Within r2SCAN+U, MnTcO3 (space group R3) is found to have a density of 5.97 g/cm³.

TaMoC2 (space group P63/mmc) was studied in GGA-PBE, where its formation energy equals -0.14 eV/atom.

Within r2SCAN+rVV10, cesium tetrathioantimonate (space group Pnma) is found to have a volume of 35.8 Å³/atom. In the lab, it shows a volume of 36.21 Å³/atom (298 K, diffraction).

Within r²SCAN, RbIrTcF6 (space group F-43m) is found to have a largest atomic moment of 3.33 μB, a magnetisation of 0.00 T and a lead of parallel spins over the best other order of -24 meV per magnetic atom.

Within GGA-PBE, lutetium oxyiodide (space group P4/nmm) is found to have a density of 6.78 g/cm³, an energy above competing phases of 12 meV/atom and a cohesive energy of 5.49 eV/atom.

RbYS<sub>4</sub> (space group P4/nbm) was studied in r2SCAN+rVV10, where its shear modulus equals 28 GPa and its Young's modulus equals 71 GPa.

Within r²SCAN, KBaP (space group F-43m) is found to have a formation energy of -0.88 eV/atom.

Ba<sub>3</sub>PbHf<sub>2</sub>O<sub>9</sub> (space group P-3c1) (without spin polarization) was studied in r2SCANh, where its calculated band gap equals 4.45 eV.

Cs<sub>4</sub>Tl<sub>3</sub>Ni<sub>2</sub>F<sub>11</sub> (space group I4/mmm) was studied in r2SCAN+U, where its largest atomic moment equals 1.73 μB, its magnetisation equals 0.00 T and its lead of parallel spins over the best other order equals -47 meV per magnetic atom.

Ra2SrUO6 (space group R-3) was studied in r²SCAN, where its density equals 8.05 g/cm³ and its cohesive energy equals 6.01 eV/atom.

Within r²SCAN, Li<sub>6</sub>Ge<sub>3</sub>IrO<sub>12</sub> (space group P1) is found to have a density of 5.18 g/cm³, an energy above competing phases of 58 meV/atom and a cohesive energy of 4.65 eV/atom.

TbNiAl (space group P-62m) was studied in r²SCAN, where its shear modulus equals 33 GPa and its Young's modulus equals 90 GPa.